DFT results

We ran r2SCAN meta-GGA on InGa3N4 (space group P63mc, #186) and found that its theoretical smallest direct gap is 1.532 eV. In experiments on InGa3N4 (alloy, P63mc), the band gap is 2.55 eV (film, 105 nm, 295 K, optical transmission). When alpha-MgCl2 (space group R-3m, #166) is calculated with HSE03, the theoretical smallest direct gap is 6.748 eV. When it is measured, the band gap is 9.2 eV. When 8H-ZnS is calculated with DFT (PBE), the theoretical smallest direct gap is 2.203 eV. In experiments on ZnS (P63mc), the band gap is 3.83 eV (8H). We ran DFT (PBEsol) on InGa3Al2N6 (space group Pm) (-1% uniaxial strain along [010]) and found that its theoretical smallest direct gap is 1.409 eV.